Calculated properties

Compound & Space group & Case & Functional & Remark & Result & observed \\
\hline
SnZnSSe & P3m1, No. 156 & ε$_{biax}$ = +2% in the (0001) plane & LAK & - & electron effective mass 0.54 electron masses & - \\
Pd$_7$In & I4/mmm, No. 139 & -4.5% axial strain along [001] at fixed cross-section & GFN1-xTB (tight binding) & - & energy relative to the unstrained cell 16.67 meV/atom; uniaxial stress, positive in tension -7.928 GPa & - \\
CuMoF$_6$ & R-3, No. 148 & - & GAM & - & formation energy -2.2 eV per atom & - \\
AsS & C2/c, No. 15 & - & MACE-MPA-0 (machine-learned potential) & doubtful: it includes the strain energy of another functional's geometry & formation energy -0.1 eV per atom & formation enthalpy = -33.6 kJ/mol (at 298 K, by fluorine bomb calorimetry) \\
Cd$_3$ZnSTe$_3$ & R3m, No. 160 & - & r2SCAN & - & volume 31 Å³ per atom & - \\
ZrNb3Mo3Al & R3 & - & r2SCAN & - & density 8.249 g/cm³; mean distance to the nearest neighbour 2.636 Å; lattice constant a 7.306 Å; lattice constant c 8.946 Å; mean distance from the Zr site to its 12 nearest neighbours 2.894 Å & - \\
TiNbGaC & P-6m2, No. 187 & - & TM & - & density of states within about 0.2 eV of the Fermi level 0.299 states/eV per atom & - \\
Ti$_2$FeIr$_2$CuGa$_2$ & I-4, No. 82 & - & r2SCAN & doubtful: it includes the strain energy of another functional's geometry & energy relative to the P-4m2 order with 100% unlike pairs 51.03 meV/atom & - \\
Sr$_3$IrC$_3$P$_2$N & Pm, No. 6 & - & r2SCAN & - & volume 22 Å³ per atom & - \\
In$_2$GaAlSb$_2$As$_2$ & Cm, No. 8 & +1.6% uniaxial deformation along [001] & LAK & - & calculated band gap 0.5 eV & - \\
Ga$_2$Al$_2$NP$_3$ & Cm, No. 8 & ε$_{biax}$ = +1% in the (100) plane & GFN1-xTB (tight binding) & - & volume 20 Å³ per atom & - \\
Hf$_4$NbC$_4$ & I4/m, No. 87 & - & PET-MAD-S 1.6 (machine-learned potential) & - & volume 13 Å³ per atom & - \\
ilmenite-type CuVO$_3$ & R-3, No. 148 & - & r2SCAN & - & volume 10 Å³ per atom & - \\
Tl2MnSnTe4 & I-42m & - & r2SCAN & - & calculated band gap 0.9 eV & - \\
ZnAl$_4$As$_4$S & R3m, No. 160 & - & r2SCAN & - & electron effective mass 0.34 electron masses & - \\
Fe$_6$IrPdAl$_8$ & I4/mmm, No. 139 & - & PET-OMat-S (machine-learned potential) & - & volume 12 Å³ per atom & - \\